First-principles data

Sc2Fe3Al (space group P63/mmc), (10-10) surface, 4.3 Å film / r2SCAN / net magnetic moment: 1.0 μB/atom
SnSiGe2 (space group Pmc21), (010) surface, 21.3 Å film, hydrogen-capped / HSE06 / calculated smallest direct gap: 0.802 eV
VSnS4 (space group P21/c), (001) surface, 6.2 Å film / r2SCAN / net magnetic moment: 0.2 μB/atom
VHf<sub>2</sub>Se<sub>4</sub>S<sub>2</sub> (space group C2/m) / r2SCAN+rVV10 / net magnetic moment: 0.1 μB/atom
RbNiC<sub>2</sub>N<sub>2</sub>Br (space group I4/mmm), neutral nickel vacancy (next to 4 N), 28-atom cell / r2SCAN (remark: doubtful) / net spin moment of the cell: 2 μB / largest spin moment on one atom: 1.611 μB
Sc<sub>6</sub>Sn<sub>2</sub>N(111) surface (space group Fm-3m), 10.3 Å film / HSE12 / density of states within about 0.2 eV of the Fermi level: 0.734 states/eV per atom
ZrCuAl2 (space group P4/mmm), Ga substituting for Al, 1 in 16 / HSE06 (remark: doubtful: it includes the strain energy of another functional's geometry) / substitution energy: -0.1 eV
Ti<sub>2</sub>NbIn(110) surface (space group P4/mmm), 9.4 Å film / r2SCAN / work function: 4.4 eV
AgSnMnTe3 (space group P21/m) / PBEsol (remark: without LO-TO splitting) / highest zone-center phonon frequency: 172 cm-1
BaAs2Te2Se6 (space group P-1), neutral As vacancy, 33-atom cell / r2SCAN / calculated widest gap near the Fermi level: 0.261 eV / calculated gap between filled and empty levels: 0.000 eV
ordered In<sub>0.5</sub>Ga<sub>0.5</sub>BAs<sub>2</sub> (space group P1) / r2SCAN+rVV10 / hole mass (harmonic mean over directions): 0.159 m_e
ZrCoNiSn (space group F-43m), iron-for-cobalt substitution, 1 in 8 / r2SCAN / spin polarisation near the Fermi level: -52.18 % / net spin moment of the cell: 14.55 μB / largest spin moment on one atom: 2.006 μB
HfNbCN (space group P3m1) / r2SCAN / lattice constant a: 3.122 Å / lattice constant c: 10.85 Å / density: 10.79 g/cm³ / mean distance to the nearest neighbour: 2.234 Å / shortest distance between two atoms: 2.216 Å
SrPd12 (space group Immm), Ag substituting for Pd (site 2 of 3), 1 in 24 / PBEsol (remark: doubtful: it relaxed to a cell whose proportions differ from the given one's by over 8%) / density of states within about 0.4 eV of the Fermi level: 1.261 states/eV per atom
Zr<sub>3</sub>CoAl<sub>3</sub>Sn<sub>2</sub> (space group P31m) / optB88-vdW / density of states within about 0.4 eV of the Fermi level: 0.599 states/eV per atom / spin polarisation near the Fermi level: -1.64 % / largest spin moment on one atom: 0.663 μB
anhydrous magnesium sulfate (space group I4<sub>1</sub>/amd) / MACE-MPA-0+D3(BJ) (machine-learned potential) / volume: 10 Å³/atom; vs measured: MgSO4 (Pnma): volume = 11.35 Å³/atom (diffraction)